Calculated properties

When AgZn (P4/mmm) (started as Cmmm) is calculated with revPBE+D3(BJ), the formation energy is -0.07 eV per atom. As measured, AgZn (Pm-3m) has a formation enthalpy of -13 kJ/mol.

When Ga2BP3 (P3m1) is calculated with PBEsol, the formation energy is -0.19 eV per atom.

When SbVTe4 (P-6m2) is calculated with LDA (remark: doubtful: it includes the strain energy of another functional's geometry), the formation energy is -0.06 eV per atom.

When Al5InP6 (P31m) is calculated with RPBE, the formation energy is -0.55 eV per atom.